First-principles data

Ge3Si5 (No. 35), pressurized to 4 GPa; PBE; lattice constant a 7.761 angstrom; lattice constant b 7.771 angstrom; c lattice constant 5.491 angstrom; ρ 3.594 g/cm³; ⟨dNN⟩ 2.363 angstrom; min. Ge–1NN distance 2.388 angstrom
Fe2K4Rb2O5 (No. 12); PBE+U; lattice constant a 6.953 angstrom; lattice constant b 11.73 angstrom; c lattice constant 6.888 angstrom; interaxial angle β in the conventional cell 90.70 °
Pb4SSeTe2 (No. 10); PBE; lattice constant a 7.764 angstrom; lattice constant b 4.482 angstrom; c lattice constant 7.765 angstrom; ρ 7.793 g/cm³; ⟨dNN⟩ 3.115 angstrom; interaxial angle β in the conventional cell 109.5 °
SnSi9 (No. 119), under uniaxial strain of +0.5% in the [001] direction; PBEsol; lattice constant a 3.912 angstrom; c lattice constant 27.89 angstrom; ρ 2.890 g/cm³; ⟨dNN⟩ 2.385 angstrom; min. Si–1NN distance 2.362 angstrom; d_max from Si to its first coordination shell 2.538 angstrom
RuPtNi2Si4 (Pm), +3% uniaxial strain along [100]; PBE; lattice constant a 5.687 angstrom; lattice constant b 3.134 angstrom; c lattice constant 6.069 angstrom; ρ 8.073 g/cm³; ⟨dNN⟩ 2.362 angstrom; min. Pt–1NN distance 2.404 angstrom
MnFeAs (P-62m), -1% biaxial strain in the (0001) plane; PBEsol; lattice constant a 6.143 angstrom; c lattice constant 3.420 angstrom; ρ 8.275 g/cm³; ⟨dNN⟩ 2.379 angstrom; min. As–1NN distance 2.315 angstrom; d_max from As to its first coordination shell 2.530 angstrom; vs lab value: unstrained MnFeAs (P-62m): a = 6.263, c = 3.544 Å (diffraction)
GeSi3C4 (Cm), -1% biaxial strain in the (001) plane; PBE; lattice constant a 9.788 angstrom; lattice constant b 2.834 angstrom; c lattice constant 6.694 angstrom; ρ 3.805 g/cm³; ⟨dNN⟩ 1.796 angstrom; min. C–1NN distance 1.522 angstrom
Zn3CdS3Se (No. 156); PBEsol; lattice constant a 3.909 angstrom; c lattice constant 12.90 angstrom; ρ 4.706 g/cm³; ⟨dNN⟩ 2.351 angstrom
dicalcium germanide (No. 62), biaxially strained by -1% in the (001) plane; r2SCAN; lattice constant a 7.581 angstrom; lattice constant b 4.792 angstrom; c lattice constant 9.085 angstrom; ρ 3.075 g/cm³; ⟨dNN⟩ 3.031 angstrom; min. Ge–1NN distance 2.987 angstrom; vs lab value: Ca2Ge (Pnma): a = 7.734, b = 4.834, c = 9.069 Å (diffraction, on the paper's own axes)
GaAuSTe (No. 69), pressurized to 1 GPa; r2SCAN; lattice constant a 6.971 angstrom; lattice constant b 11.64 angstrom; c lattice constant 8.709 angstrom; ρ 8.014 g/cm³; ⟨dNN⟩ 2.730 angstrom; average nearest-neighbor distance at the 4-coordinate Au site 2.693 angstrom
manganese monoselenide (No. 166), biaxially strained by -2% in the (0001) plane; PBE; lattice constant a 3.744 angstrom; c lattice constant 9.479 angstrom; ρ 5.798 g/cm³; ⟨dNN⟩ 2.677 angstrom; min. Mn–1NN distance 2.677 angstrom; d_max from Mn to its first coordination shell 2.677 angstrom; vs lab value: unstrained MnSe (cubic, Fm-3m): density = 5.59 g/cm³ (288 K)
SnGa2Ti2Ge (No. 99), under uniaxial strain of -0.5% in the [110] direction; PBEsol; lattice constant a 4.025 angstrom; c lattice constant 6.492 angstrom; ρ 6.734 g/cm³; ⟨dNN⟩ 2.648 angstrom; min. Ti–1NN distance 2.728 angstrom; d_max from Ti to its first coordination shell 2.871 angstrom